Simulation summary

r²SCAN+SOC gives a (112̄0) slab of Al1 C1 N1 Nb1 [P3m1, trigonal] (6.4 Å film) a theoretical band gap Eg of 0.4 eV.
r²SCAN+rVV10 gives the (110) surface of Ti4MoCo3 [P4/mmm] (10.7 Å film) a theoretical band gap Eg of 0.0 eV.
In the lab, Cd0.8Zn0.2Te (alloy, F-43m) shows an optical gap of 1.57 eV (300 K, transmission cut-on energy, optical transmission). N12-SX predicts that the (100) surface of Cd4ZnTe5 [I-4] (15.2 Å film) has a theoretical band gap Eg of 1.7 eV.
HSE06 predicts that a (112̄0) slab of C1 Hf2 Se1 [R3m, rhombohedral] (10.1 Å film) has a theoretical band gap Eg of 0.0 eV.
PBEsol predicts that ordered Cs₀.₅Na₁.₅LaRuO₆ [P4̄m2, tetragonal] has a theoretical band gap Eg of 0.0 eV.
HSE06 predicts that Ni1 Pb1 Th1 [F4̄3m, cubic] has a theoretical band gap Eg of 0.5 eV.
PBEsol predicts that a (001) film of YMnGe (about 14 Å thick (on the ordered crystal's own axes), with Mg for the outermost Y) has a theoretical band gap Eg of 0.0 eV.
r²SCAN+rVV10 predicts that a (100) slab of Nb1 Ru2 Ta2 W1 [Cmmm, orthorhombic] (8.9 Å film) has a theoretical band gap Eg of 0.0 eV.
HSE06 predicts that a (010) slab of Ca2 Ge1 Rh1 Sn1 [C2/m, monoclinic] (8.8 Å film) has a theoretical band gap Eg of 0.0 eV.
When Mo0.5W0.5SSe (alloy, P63/mmc) is measured, the optical gap is 1.74 eV (nanostructure, UV-Vis absorbance). HSE06+D3 gives ordered Mo₀.₅W₀.₅SSe [P2/m, monoclinic] a theoretical band gap Eg of 1.5 eV.
HSE06 predicts that a (010) slab of Hf1 O4 V1 [P2₁/c, monoclinic] (7.7 Å film) has a theoretical band gap Eg of 1.4 eV.
r²SCAN gives a (100)-oriented film of Bi1 Ca2 Pd2 (about 8 Å thick (on the ordered crystal's own axes), with Mg for the outermost Ca) a theoretical band gap Eg of 0.0 eV.
HSE12s predicts that a (112̄0) slab of K1 Sc1 Se2 [R3m, rhombohedral] (5.9 Å film) has a theoretical band gap Eg of 2.4 eV.
N12-SX predicts that the (010) surface of Cu2CdSiSSe3 [Cm] (4.0 Å film) has a theoretical band gap Eg of 2.6 eV.
HSE06 gives the (10-10) surface of Mg3La3Au2In [P-62m] (19.6 Å film) a theoretical band gap Eg of 0.0 eV.
vdW-DF-cx predicts that a (100) slab of B1 Ge1 Na1 O4 [I4̄, tetragonal] (9.6 Å film) has a theoretical band gap Eg of 2.1 eV.
Experiment gives bulk Ga1 Zr2 (C16, I4/mcm) a band gap of 0 eV (a metal, no gap). HSE06 gives a (101̄0) slab of Ga1 Zr2 [P6₃/mmc, hexagonal] (16.7 Å film) a theoretical band gap Eg of 0.0 eV.
r²SCAN gives a (100) slab of Au1 Rh1 Zr1 [I4mm, tetragonal] (8.5 Å film) a theoretical band gap Eg of 0.0 eV.
r²SCAN predicts that a (110) slab of Au1 Nb2 V1 [P4/mmm, tetragonal] (6.8 Å film) has a theoretical band gap Eg of 0.0 eV.
HSE06 predicts that Co1 Ga4 Ir1 Sc2 [Amm2, orthorhombic] has a theoretical band gap Eg of 0.0 eV.
HSE06 gives a (010)-oriented film of Mg2 Si1 Zn1 (about 8 Å thick (on the ordered crystal's own axes)) a theoretical band gap Eg of 0.0 eV.
HSE06 predicts that As1 Bi3 Hf4 Sc4 [I4mm, tetragonal] has a theoretical band gap Eg of 0.0 eV.
r²SCAN predicts that a (010) slab of B4 Ni1 Zr1 [Cmmm, orthorhombic] (9.1 Å film) has a theoretical band gap Eg of 0.0 eV.
LDA predicts that ordered PdSe₀.₅Te₀.₇₅S₀.₇₅ [P1, triclinic] has a theoretical band gap Eg of 0.0 eV.